Calculated properties

Measurements on GaFeO3 (Pna21) find an ordered moment of 4.5 μB (for Fe, Fe2 site). Within PBEsol+U, GaFeO3 (R32) (remark: not the ground state) is found to have a maximum site-projected spin moment of 4.242 μB. A (10-10) slab of MgCd2Zn3O6 (thickness ≈ 10 Å, indexed as {11-20} in the underlying hexagonal cell, Cu substituted for the outermost Cd) was studied in r2SCAN meta-GGA, where its maximum site-projected spin moment equals 0.597 μB. ferric niobate (FeNbO4) (F222) was studied in DFT (PBEsol), where its maximum site-projected spin moment equals 3.672 μB. A P dopant on a S site (P_S) (site 2 of 2) in 4H-stannic sulfide (1 out of 16) was studied in RPBE+D3, where its maximum site-projected spin moment equals 0.502 μB. FeCo2 (11-20) (P-6m2) (7.3 Å thick film) was studied in r2SCAN meta-GGA, where its maximum site-projected spin moment equals 3.123 μB. A sheet of FeNiI4 was studied in revPBE (remark: doubtful: the moment doesn't fit the electron count, so bands are partly filled on this k-mesh), where its maximum site-projected spin moment equals 3.434 μB. Experimentally, InSbNi2O6 (R3) has an ordered moment of 1.89 μB (trigonal corundum-related Ni3TeO6 type, for Ni, 1.7 K, neutron powder diffraction). Within DFT-LDA, InSbNi2O6 (R3) is found to have a maximum site-projected spin moment of 1.341 μB. Sr2TiMnO6 (P4/mmm) was studied in DFT-LDA (remark: not the ground state), where its maximum site-projected spin moment equals 2.490 μB. An isolated sheet of Cr2SOBr2 was studied in r2SCAN meta-GGA, where its maximum site-projected spin moment equals 3.044 μB. An isolated sheet of ScVTe10 (Amm2) (2 ML) was studied in PBE+D3(BJ), where its maximum site-projected spin moment equals 1.041 μB. Within RPBE+U, KMnS2 (001) (C2/c) (9.7 Å thick film) is found to have a maximum site-projected spin moment of 4.073 μB. Within DFT (PBE), CeFeSi (P4/nmm) is found to have a maximum site-projected spin moment of 0.372 μB. In experiments on unstrained CrF2 (distorted rutile, P21/c), the ordered moment is 4 μB (for Cr). chromous fluoride (CrF2) (P21/c) (at a (100) biaxial strain of -1.2%) was studied in DFT (PBE), where its maximum site-projected spin moment equals 4.047 μB. When Ni (Fm-3m) is measured, the ordered moment is 0.62 μB (for Ni, neutron scattering). Within DFT-LDA, Ni (Im-3m) is found to have a maximum site-projected spin moment of 0.335 μB. Within WC, an isolated sheet of ordered VCl1.5Br1.5 is found to have a maximum site-projected spin moment of 1.958 μB. Within r²SCAN+rVV10, Rb2MnS2 (Ibam) (remark: not the ground state) is found to have a maximum site-projected spin moment of 4.218 μB. A neutral vacancy on the Ga sublattice (V_Ga) (site 3 of 3) in ordered Ga0.5Al0.5N (P3m1) (cell size N_atoms = 48) was studied in DFT (PBE), where its maximum site-projected spin moment equals 0.426 μB. As measured, MnBi2Te4 (R-3m) has an ordered moment of 4.04 μB (for Mn, 10 K, neutron powder diffraction). MnBi2Te4 (R-3m) was studied in PBE+D3(BJ) (remark: not the ground state), where its maximum site-projected spin moment equals 4.250 μB. The (0001) surface of MnZn3 (P63/mmc) (4.3 Å film) was studied in DFT (PBE), where its maximum site-projected spin moment equals 3.448 μB. A neutral vacancy on the Al sublattice (V_Al) (site 1 of 2) in Ga2AlN3 (P3m1) (cell size N_atoms = 36) was studied in DFT (PBE), where its maximum site-projected spin moment equals 0.466 μB. Within DFT (PBE), a (110) slab of zinc monoxide (ZnO) (~10 Å thick, outermost Zn replaced by Ni) is found to have a maximum site-projected spin moment of 1.466 μB. Within r2SCAN meta-GGA, Ni2CdO4 (I41/a) is found to have a maximum site-projected spin moment of 0.850 μB. Within HSEsol, a Bi dopant on a Cd site (Bi_Cd) in ordered Cd0.5Zn0.5Te (P3m1) (1 out of 9) is found to have a maximum site-projected spin moment of 0.041 μB. Zr3VO8 (Immm) was studied in DFT (PBE), where its maximum site-projected spin moment equals 0.808 μB.